Q: What does HSE06 hybrid DFT give for WRuAg2 in Cmcm (on the lattice of WRuIr2)?
A: The theoretical E_gap is 0.00 eV.

Task: estimate the GGA-PBEsol result for In1 O4 P1 in Cmmm, No. 65.
Answer: electron effective mass m* 0.24 m₀

Task: estimate the GGA-PBEsol result for Mn1 Nb5 in Cmmm, No. 65.
Answer: average volume per atom 16.3 Å³/atom

Task: estimate the WC+SOC result for HfZrNb2Ge2 in I4mm.
Answer: DOS within ~0.2 eV of EF 0.488 states/eV per atom

Q: What does r2SCAN meta-GGA give for NaTl4Br3I2 in C2/m?
A: The mass density is 5.819 g cm⁻³, the average nearest-neighbor distance is 3.156 angstrom, the a-axis length is 16.86 angstrom, the unit-cell parameter b is 4.645 angstrom, the c-axis length is 11.84 angstrom and the angle β between the conventional lattice vectors a and c is 124.8 °.

Q: What does vdW-DF3-opt1 give for Cl3 Li7 O2 in I4/mmm, No. 139?
A: The electron effective mass m* is 0.55 m₀.

Q: What does HSE06 hybrid DFT give for Cr4 Mg1 in I4/m, No. 87?
A: The theoretical E_gap is 0.00 eV.

Q: What does GGA-PBEsol give for fluorite-type LuH2 in Fm-3m, No. 225?
A: The average volume per atom is 10.2 Å³/atom.
When it is measured, the volume is 10.62 Å³/atom (diffraction).

Q: What does WC give for F6 Hf1 Mg1 in C2/m, No. 12 (remark: doubtful)?
A: The electron effective mass m* is 5.56 m₀.

Q: What does r2SCAN meta-GGA give for Al1 B3 P2 Sb2 in P3m1, No. 156?
A: The lowest optical phonon frequency at Γ (imaginary shown as negative) is 51.52 cm-1.

Q: What does PET-OMat-S (machine-learned potential) give for TiRu2PtAl2 in Cmmm?
A: The incompressibility is 203 GPa.

Q: What does PET-MAD-S 1.6 (machine-learned potential) give for fluorite-type BaF2?
A: The isotropic average of the lattice thermal conductivity tensor at 300 K is 8.308 W/(m·K) and the average lattice thermal conductivity of the isotopically pure crystal at 300 K is 8.331 W/(m·K).
Experimentally, it has a thermal conductivity of 0.109 W/(cm K) (single crystal, 305 K).

Task: estimate the rVV10 result for Hf2 S2 Se4 Sn1 in P3m1, No. 156.
Answer: lowest optical phonon frequency at Γ (imaginary shown as negative) 17.63 cm-1

Task: estimate the r2SCAN meta-GGA result for Ba1 Ga4 O9 Sr2 in R32, No. 155 (remark: doubtful; without LO-TO splitting).
Answer: top zone-centre optical mode 732 cm-1

Q: What does r2SCAN meta-GGA give for Be2 Hg2 S5 Zn1 in I-4m2, No. 119 (-2.4% [110] uniaxial strain)?
A: The lowest optical phonon frequency at Γ (imaginary shown as negative) is 17.74 cm-1, the relative permittivity εr (electronic contribution, averaged over directions) is 6.544 and the mean long-wavelength refractive index is 2.558.

Task: estimate the HSE06 hybrid DFT result for Fr4ZnAs2 in R-3m.
Answer: highest zone-center phonon frequency of the computed cell 312.6 cm-1

Q: What does AM05 give for As1 Au2 Ca2 P1 in Cm, No. 8?
A: The DOS within ~0.4 eV of EF is 0.255 states/eV per atom and the alloy formation enthalpy from the P-6m2 parent compounds CaAuAs and CaAuP is -0.032 meV/atom.

Q: What does GGA-PBEsol give for Mg1 Ti1 Zn1 in P4/nmm, No. 129?
A: The DOS within ~0.2 eV of EF is 0.686 states/eV per atom, the G_Hill is 42.86 GPa, the Hill Young's modulus EH is 106.7 GPa, the elastic tensor component C11 is 99.17 GPa, the elastic tensor component C12 is 56.33 GPa and the elastic tensor component C13 is 52.39 GPa.

Task: estimate the HSE06 hybrid DFT result for O6 Ru1 Sr1 Te1 in P312, No. 149 (under 5 GPa).
Answer: average volume per atom 13.4 Å³/atom

Q: What does r2SCAN meta-GGA give for TiAl3-type Pd3In (+2.25% [110] uniaxial strain) (remark: without LO-TO splitting)?
A: The top zone-centre optical mode is 197 cm-1.

Q: What does HSE06 hybrid DFT give for Ga2 La1 Sc1 in P4/mmm, No. 123 (+0.5% [001] uniaxial strain)?
A: The theoretical E_gap is 0.00 eV.

Task: estimate the TASK result for SrBeSi2As4 in I-4.
Answer: harmonic mean of the directional hole effective masses 0.376 m₀

Q: What does GGA-PBEsol give for Ga2 Ir1 Pd1 Sr1 in I-4m2, No. 119?
A: The average volume per atom is 19.0 Å³/atom.

Q: What does PET-OMat-S (machine-learned potential) give for Ni3 Pt1 in R-3m, No. 166 ([1-100]–[0001] shear strain: +1.5%)?
A: The lowest optical phonon frequency at Γ (imaginary shown as negative) is 71.12 cm-1.

Task: estimate the GGA-PBEsol result for Fe1 Zr2 in Cmcm, No. 63.
Answer: E_f -0.11 eV atom⁻¹

Q: What does HSE06 hybrid DFT give for Co1 Ni1 Zn2 in P4/mmm, No. 123?
A: The E_f is 0.05 eV atom⁻¹.

Task: estimate the r2SCAN meta-GGA result for In2Al2NP3 in Pmm2 (+1.5% uniaxial strain along [010]).
Answer: strain energy Es 1.876 meV/atom and uniaxial stress σ (positive in tension) 1.990 GPa

Q: What does rVV10 give for Mo1 Se4 Ta2 Te2 in P3m1, No. 156 (-3.6% [11-20] uniaxial strain) (remark: without LO-TO splitting)?
A: The top zone-centre optical mode is 271 cm-1.

Q: What does GGA-PBEsol give for As2 Ta1 in P6_422, No. 181?
A: The DOS within ~0.2 eV of EF is 0.537 states/eV per atom, the G_Hill is 56.34 GPa, the Hill Young's modulus EH is 151.2 GPa, the elastic tensor component C11 is 284.2 GPa, the elastic tensor component C12 is 75.14 GPa and the elastic tensor component C13 is 130.9 GPa.

Q: What does GGA-PBEsol give for Bi1 K1 S1 Se1 in R3m, No. 160?
A: The lowest optical phonon frequency at Γ (imaginary shown as negative) is 70.72 cm-1, the relative permittivity εr (electronic contribution, averaged over directions) is 8.558, the isotropic average of the lattice thermal conductivity tensor at 300 K is 1.886 W/(m·K), the κL (⊥ c, 300 K) is 2.214 W/(m·K), the lattice thermal conductivity in the c direction at 300 K is 1.230 W/(m·K) and the average lattice thermal conductivity of the isotopically pure crystal at 300 K is 1.892 W/(m·K).

Task: estimate the r2SCAN+rVV10 result for Al1 Cu2 in I4/mmm, No. 139 (at the lattice parameters of Au2Al).
Answer: DOS within ~0.2 eV of EF 0.298 states/eV per atom and mean carrier speed at the Fermi energy 10.10 10⁵ m/s

Q: What does r2SCAN meta-GGA give for BaHBrCl in Pm (-1% biaxial strain in the (001) plane)?
A: The strain energy Es is 0.765 meV/atom and the mean in-plane normal stress in the tension-positive convention is -0.475 GPa.